DFT results

cubic ScPb2PTe6 [Fm-3m, No. 225] / PET-MAD-S 1.6 (machine-learned potential) (remark: without LO-TO splitting) / highest optical phonon frequency at Γ 215 cm^-1
orthorhombic LiCuFeO2 [Pnma, No. 62] / DFT-r2SCAN / calculated band gap on the k-point mesh, which may exceed the true gap (0 if below 0.1 eV) 0.24 eV
4H-SiC, relaxed from P63mc polymorph 1 / MACE-MPA-0 (machine-learned potential) / atomic volume 11 Å³/atom; vs observed: SiC (R3m): volume 10.35 Å³/atom (diffraction)
4H-Cu / GFN1-xTB (tight binding) / c44 13.04 GPa